Simulation summary

crystal, space group, case, lab value, functional, result
hexagonal Ge1 Mn2 P1, "P-6m2, no. 187", -, -, DFT-r2SCAN, maximum on-site magnetic moment 3.18 Bohr magnetons; spontaneous magnetization 0.00 T; modulus of the electron spin polarization P(EF) 0.0 %; magnetic energy difference ΔE = E_other − EFM (lowest-energy other order) -39 meV per magnetic atom
triclinic lithium cobalt fluoride LiCo₂F₈, "P-1, no. 2", -, -, r²SCAN+U, net spin moment 0.00 μB per atom
triclinic As3 Mn2 Na2 O11, "P1, no. 1", element: Na, -, r²SCAN+U, theoretical energy gap Eg of the framework with all Na atoms removed 0.95 eV
cubic rubidium thallium scandium bromide Rb₂TlScBr₆, "Fm-3m, no. 225", -, -, G0W0@r²SCAN (with r²SCAN's spin-orbit coupling added), "theoretical minimum direct band gap (G0W0+SOC) 5.24 eV; theoretical ΔEg (direct minus fundamental, SOC-corrected G0W0) 0.00 eV"
rhombohedral gold iridium iodide Au₃IrI₆, "R-3, no. 148", -, -, r²SCAN+D4, enthalpy of formation -0.09 eV atom⁻¹
rhombohedral lithium europium fluoride LiEuF₃, "R-3c, no. 167", -, -, r²SCAN+rVV10, enthalpy of formation -3.75 eV atom⁻¹
tetragonal sodium lithium vanadium oxide NaLi₂VO₄, "I-42m, no. 121", -, -, DFT-r2SCAN, net spin moment 0.00 μB per atom
monoclinic Cr3 K2 O8 Sb1, "C2/m, no. 12", "double counting: following, kelvin: 600", -, PBEsol+DMFT at 600 K, magnetic-ion contribution to the states at the poorer edge of the DMFT gap (0 if there is no gap or a wide band sets it) 81 %
rhombohedral lithium scandium selenide LiScSe₂, "R-3m, no. 166", -, -, DFT-PBE, atomic volume 20.8 A^3/atom
monoclinic C2 Ca1 N2 Pt1, "C2/m, no. 12", "gap: HSE06, wavelength: 589, thickness: 500", -, r²SCAN with independent particles and HSE06's gap, ε∞ (IPA) 5.98
trigonal H1 Mn3 O5 Sc1, "P-3m1, no. 164", -, -, r²SCAN+rVV10, density 4.17 g/cm^3; cohesion energy 5.39 eV atom⁻¹
orthorhombic Cl2 I2 Nb1, "Immm, no. 71", -, -, rev-vdW-DF2, net spin moment 0.00 μB per atom
tetragonal Fe4 O1 S3, "P4mm, no. 99", -, -, r²SCAN+rVV10, density 4.01 g/cm^3; energy above the convex hull of competing phases 141 meV/atom; cohesion energy 4.60 eV atom⁻¹
orthorhombic lithium vanadium bromide Li₂VBr₄, "Cmmm, no. 65", -, -, r²SCAN+U, net spin moment 0.00 μB per atom
orthorhombic manganese nickel phosphide MnNi₄P, "Pmn2₁, no. 31", -, -, DFT-r2SCAN, theoretical bandgap energy 0.00 eV
rhombohedral Y-Co-Ni compound Y₂Co₁₁Ni₆, "R-3m, no. 166", -, -, DFT-r2SCAN, atomic volume 12.5 A^3/atom
monoclinic arsenic sulfoiodide, "C2/m, no. 12", -, -, r²SCAN+rVV10, net spin moment 0.00 μB per atom
cubic cesium nickel cadmium hydride Cs₂NiCdH₆, "Fm-3m, no. 225", -, -, r²SCAN+rVV10, density 4.44 g/cm^3; energy above the convex hull of competing phases 72 meV/atom; cohesion energy 2.36 eV atom⁻¹
perovskite RbUO₃, -, -, "ordered moment = 0.2 μB (for U, low-temperature neutron powder diffraction)", DFT-PBE, maximum on-site magnetic moment 0.90 Bohr magnetons; spontaneous magnetization 0.00 T; magnetic energy difference ΔE = E_other − EFM (lowest-energy other order) -7 meV per magnetic atom
trigonal Br3 Eu5 O5, "P3m1, no. 156", -, -, DFT-PBE, atomic volume 21.6 A^3/atom
Cd2InGe2N5, C2221, -, -, DFT-r2SCAN, density 6.81 g/cm^3; energy above the convex hull of competing phases 22 meV/atom; cohesion energy 3.71 eV atom⁻¹
hexagonal La-Pt-Sn compound LaPtSn, "P6₃/mmc, no. 194", -, LaPtSn (Pnma): volume = 23.63 Å³/atom (diffraction), DFT-r2SCAN, atomic volume 25.0 A^3/atom
Pr3Mg3Cu2Ag, P-62m, -, -, DFT-PBE, rigidity modulus 15 GPa; Young's modulus 42 GPa
hexagonal lithium chromium oxide Li₂CrO₃, "P6₁22, no. 178", -, -, r²SCAN+U, atomic volume 9.9 A^3/atom
ClO2F, Cm, -, -, r²SCAN+rVV10, enthalpy of formation -0.30 eV atom⁻¹
trigonal cadmium manganese iodide Cd₂MnI₆, "P-31m, no. 162", -, -, r²SCAN+rVV10, atomic volume 35.1 A^3/atom
cubic cobalt zirconium hexafluoride, -, -, -, DFT-r2SCAN, maximum on-site magnetic moment 2.63 Bohr magnetons; spontaneous magnetization 0.00 T; magnetic energy difference ΔE = E_other − EFM (lowest-energy other order) -2 meV per magnetic atom
trigonal Hg2 Mo1 P2 S2, "P-3m1, no. 164", -, -, DFT-HSE06, theoretical bandgap energy 0.00 eV
tetragonal As1 Ge1 Li3 Mn2, "P4mm, no. 99", -, -, DFT-r2SCAN, enthalpy of formation -0.50 eV atom⁻¹
monoclinic lithium lanthanum tantalum oxide LiLa₂TaO₆, "P2₁/c, no. 14", -, -, DFT-HSE06, theoretical min. direct gap 5.64 eV
trigonal B2 Ba1 F2 O3, "P321, no. 150", -, -, DFT-r2SCAN, K0 94 GPa
AgCuCl4, P-1, -, -, r²SCAN+D4, net spin moment 0.00 μB per atom